Computed values

When a Hf-on-Nb substitution (Hf_Nb) (site 3 of 4) in Ta2Nb4As3P3 (P1) (1 in every 16 substituted) is calculated with MS0 (remark: doubtful: it includes the strain energy of another functional's geometry), the ΔE_sub is -0.26 eV.
We ran r²SCAN on a neutral Ir vacancy (next to 12 Ir) in RuIr3 (P4/mmm) (32-atom cell, Ir-rich) and found that its formation enthalpy is 1.64 eV.
We ran r²SCAN+D3(BJ) on a Ta-on-Mo substitution (Ta_Mo) in SnMoO4 (I41md) (1 in every 4 substituted) (remark: not the ground state) and found that its spin polarization near the Fermi level is 87.71 %, its total spin moment per cell is 6.993 μ_B and its maximum local spin moment is 1.666 μ_B.
We ran r²SCAN on Cr substituting for Al in PdAl (P213) (1 in 16) and found that its near-Fermi-level density of states (DOS, window half-width ≈ 0.4 eV) is 0.317 states/eV per atom, its spin polarization near the Fermi level is 18.36 %, its total spin moment per cell is 2.907 μ_B and its maximum local spin moment is 3.524 μ_B.
We ran HSE on the (110) surface of La5NS4 (I4/mmm) (11.5 Å film) and found that its theoretical VBM–CBM gap is 0.00 eV.
We ran GGA-PBEsol on PdNiSb (F-43m) and found that its theoretical VBM–CBM gap is 0.00 eV.
We ran MS1 on a (1 0 0) slab of ordered Mg0.6Hg0.4Se (I-4m2) (slab thickness = 6.4 Å) and found that its ionisation energy is 5.23 eV.
We ran r²SCAN+SOC on a (0 1 0) slab of Hf3TaNb2C6 (C2/m) (slab thickness = 4.8 Å) and found that its near-Fermi-level density of states (DOS, window half-width ≈ 0.2 eV) is 0.453 states/eV per atom.
When the (101) surface of Hf4SiP (P4/mcc) (4.0 Å film) is calculated with GGA-PBEsol, the theoretical VBM–CBM gap is 0.00 eV.
When Sr2Pd (Pnma) is calculated with r²SCAN, the cell parameter a is 8.366 Å, the length of lattice vector b is 4.794 Å, the cell length c is 9.799 Å, the mass density is 4.761 g/cm3, the mean nearest-neighbour distance is 3.203 Å and the minimum nearest-neighbour distance is 3.113 Å.
We ran HSE on La substituting for Ba in BaZn5 (Cmcm) (1 in 4) and found that its near-Fermi-level density of states (DOS, window half-width ≈ 0.4 eV) is 0.330 states/eV per atom.
We ran EV93 on a (1 1 0) slab of MnPt4Ni5 (P4/m) (slab thickness = 8.4 Å) (remark: doubtful) and found that its spin polarization near the Fermi level is -54.04 %.
We ran HISS on the (001) surface of Li2GeF6 (P42/mnm) (8.8 Å film) and found that its electron affinity is 1.08 eV.
We ran r²SCAN on Na substituting for W in D019 WCo3 (P63/mmc) (1 in 6) and found that its near-Fermi-level density of states (DOS, window half-width ≈ 0.4 eV) is 0.836 states/eV per atom, its spin polarization near the Fermi level is -44.09 %, its total spin moment per cell is 10.45 μ_B and its maximum local spin moment is 0.864 μ_B.
We ran BEEF-vdW on a (11-20) slab of ScS (P63/mmc) (slab thickness = 5.4 Å) and found that its theoretical VBM–CBM gap is 0.00 eV. Experiment gives bulk ScS (Fm-3m) a band gap of 0 eV (metallic, no gap).
When the (11-20) surface of YScSb2 (P-3m1) (12.6 Å film) is calculated with HSEsol, the work function Φ is 4.21 eV.
We ran r²SCAN on a neutral vacancy on the Pt sublattice (V_Pt) in PtAg5 (P4/mmm) (24 atoms/cell) and found that its mean outward relaxation of the nearest neighbours around the defect is -0.045 Å and its largest atomic shift in the host crystal is 0.074 Å.
We ran HSE on an As-on-S substitution (As_S) (site 2 of 3) in BeZn5S3Se3 (Cm) (1 in every 9 substituted) and found that its ΔE_sub is 2.66 eV.
When a (1 1 0) slab of WRu2Ga (P4/mmm) (slab thickness = 4.2 Å) is calculated with r²SCAN, the surface energy per unit area is 2.32 J/m2.
When a (10-10) slab of KCoCl3 (ca. 12 Å thick, in the ordered crystal's own setting) is calculated with HSE, the maximum local spin moment is 2.669 μ_B.
We ran PBEsol+DMFT on W2Fe3P (P63/mmc) and found that its largest persistent d-electron local moment in the paramagnet is 0.803 μ_B and its largest instantaneous d-shell magnetic moment is 1.912 μ_B.
When a neutral Sb vacancy in LiScRhSb (F-43m) (64-atom cell) is calculated with N12-SX (remark: doubtful), the total spin moment per cell is 5 μ_B.
We ran r²SCAN on a Si-on-C substitution (Si_C) (6-fold site) in Cr3C2 (Cmcm) (1 in every 12 substituted) and found that its near-Fermi-level density of states (DOS, window half-width ≈ 0.4 eV) is 0.787 states/eV per atom.
When a Ru-on-Bi substitution (Ru_Bi) in La2BiO2 (I4/mmm) (1 in every 5 substituted) is calculated with PET-OMat-S (machine-learned potential), the ΔE_sub is 3.90 eV.